A copper dopant on a ruthenium site in tetragonal RuAl2 (space group I4/mmm) (1 of 9 replaced) was studied in PBE, where its computed energy gap between occupied and unoccupied states equals 0.000 eV.

Within PBEsol, a neutral Te vacancy in SnTe2 (space group I41/amd) (24-atom cell) is found to have a DOS within ~0.4 eV of EF of 0.574 states/eV per atom.

Within r²SCAN, the (11-20) trigonal Mg2CdZnO4 surface (space group P3m1) (6.6 Å thick layer) is found to have a surface energy of 1.15 J/m^2.

The (11-20) surface of In4AlP3As2 (space group R3m) (6.2 Å film) was studied in r2SCAN+rVV10, where its E_vac − E_VBM equals 5.42 eV.

Within r²SCAN, orthorhombic TaMoC2 (space group Imm2) is found to have an a of 2.967 Å, a b-axis length of 5.711 Å and a c lattice constant of 5.173 Å.

the (10-11) β-quartz BeF2 surface (6.6 Å thick layer) was studied in PBE+D3(BJ), where its electron affinity equals 2.44 eV.

Within PET-OMat-S (machine-learned potential), a neutral carbon vacancy in tetragonal Si2CGe (space group P-4m2) (biaxially strained by -1% in the (001) plane (ordered-cell indices), supercell of 32 atoms, chemical potentials of the pure elements) is found to have a ΔEf of 0.35 eV.

Within PBEsol, the (100) monoclinic Hf3Zr2TiN6 surface (space group C2/m) (9.5 Å thick layer) is found to have a surface energy of 2.91 J/m^2.

Within PBEsol, a neutral copper interstitial in monoclinic AgCu7O4 (space group P2/m) (24-atom host supercell) is found to have a maximum host-atom displacement of 1.134 Å.

Within RPBE, a neutral Pb vacancy in SnPb3Se4 (space group Pm-3m) (32-atom cell, from the pure elements) is found to have a ΔEf of 2.43 eV.

Within PBEsol, monoclinic InGaSc2O6 (space group Cm) is found to have a computed electronic band gap of 3.12 eV.

Within PET-OMAD-S (machine-learned potential), Li4Zn4AsP3 (space group P-43m) is found to have an isotropic aggregate VS of 3.509 km/s and an elastic Debye temperature θD of 461.1 K.

tetragonal HfZrSiGeO8 (space group I-4m2) was studied in MS2 (remark: doubtful: it includes the strain energy of another functional's geometry), where its formation energy referenced to the I-4m2 phases of HfZrSi2O8 and HfZrGe2O8 equals 7.628 meV/atom.

tetragonal NbAs (space group I41md) was studied in PBEsol, where its a equals 3.441 Å, its c lattice constant equals 11.59 Å, its density equals 8.125 g/cm^3, its average nearest-neighbor distance equals 2.603 Å and its average nearest-neighbor distance around As (CN = 6) equals 2.607 Å. In the lab, it shows a = 3.449, c = 11.665 Å and a density of 7.93 g/cm³ (tetragonal).

Within RPBE, the (11-20) hexagonal ordered Ta0.5Nb0.5C surface (space group P-6m2) (7.6 Å thick layer) (remark: doubtful: it includes the strain energy of another functional's geometry) is found to have a surface energy of 2.43 J/m^2.

Within optB88-vdW, the (101) tetragonal SrCo2As2 surface (space group I4/mmm) (3.7 Å thick layer) is found to have a DOS within ~0.2 eV of EF of 1.492 states/eV per atom.

Within r²SCAN, a neutral nitrogen interstitial in orthorhombic Zr4CN3 (space group Pmmm) (32-atom host supercell) is found to have a DOS within ~0.4 eV of EF of 0.265 states/eV per atom.

Within MACE-MPA-0 (machine-learned potential), the (11-20) hexagonal CaIn2 surface (space group P63/mmc) (9.7 Å thick layer) is found to have a surface energy of 0.69 J/m^2.

A mercury dopant on an indium site in trigonal InGa3Se3S (space group P3m1) (1 of 4 replaced) was studied in PBE+D3(BJ), where its a equals 3.816 Å, its c lattice constant equals 15.74 Å, its avg. dopant–NN distance (4 neighbors) equals 2.579 Å and its lattice volume change on a per-atom basis equals -0.964 %.

tetragonal Ba4Hf2Zr2S11O (space group I4/mmm) was studied in AM05 (remark: doubtful: it includes the strain energy of another functional's geometry), where its formation energy referenced to the P4/mmm phases of Ba2HfZrO6 and Ba2HfZrS6 equals 8.512 meV/atom.

Within PBEsol, monoclinic Ir3Ni2 (space group C2/m) is found to have an a of 8.748 Å, a b-axis length of 2.671 Å, a c lattice constant of 6.337 Å, a density of 18.12 g/cm^3, an average nearest-neighbor distance of 2.542 Å and a lattice parameter β (conventional cell) of 120.8 deg.

A neutral carbon vacancy (next to 2 Si and 2 Sn) in orthorhombic ordered Sn0.2Si0.8C (space group Imm2) (30-atom host supercell) was studied in PBEsol (remark: doubtful: the moment doesn't fit the electron count, so bands are partly filled on this k-mesh), where its total spin moment ms of the cell equals 1.591 μ_B and its maximum local spin moment equals 0.142 μ_B.

Within PBEsol, GaAlAsSb (space group P3m1) is found to have an elastic modulus C33 of 128.4 GPa and an elastic modulus C44 of 27.00 GPa.

The (110) surface of chalcopyrite AgGaS2 (space group I-42d) (8.2 Å film) was studied in HSE06@PBE, where its computed electronic band gap equals 2.66 eV. Experimentally, bulk AgGaS2 (I-42d) has a band gap of 2.56 eV.

A sheet of monoclinic BiSbS3 (space group P21/m) (layer number N = 1) was studied in PET-OMAD-S+D3(BJ) (machine-learned potential), where its formation energy from the elements equals -0.35 eV per atom.

Within revPBE, cubic TiNbCo4 (space group F-43m) is found to have a DOS within ~0.4 eV of EF of 1.434 states/eV per atom, a spin polarisation of the electronic states near the Fermi level of -11.08 % and a maximum local spin moment of 0.419 μ_B.

A sheet of NbSnPtSe2S4 was studied in PBEsol, where its mixing enthalpy ΔH_mix with respect to NbSnPtS6 and NbSnPtSe6 in the same 2D structure equals 11.40 meV/atom.

Within PBE, a neutral zirconium interstitial in orthorhombic ordered Hf0.75Zr0.25O2 (space group Amm2) (24-atom host supercell) is found to have a maximum host-atom displacement of 0.201 Å.

Within HSE06@PBE, the (100) monoclinic SnPb3Se2Te2 surface (space group C2/m) (14.4 Å thick layer) is found to have an electron affinity of 3.51 eV.

Within PBE+D3(BJ), a sheet of trigonal HfSeTe (space group P3m1) (3 monolayers) is found to have an average nearest-neighbor distance of 2.734 Å, a z_max − z_min of the atomic positions of 16.16 Å and an average layer-to-layer distance of 6.391 Å.

cubic BN was studied in PET-OMat-S (machine-learned potential), where its volume equals 5.9 Å³/atom. In experiments on it, the volume is 5.91 Å³/atom (diffraction).

Within SCAN, the (010) monoclinic Al6P2As3Sb surface (space group Cm) (6.1 Å thick layer) is found to have an E_vac − E_VBM of 5.52 eV.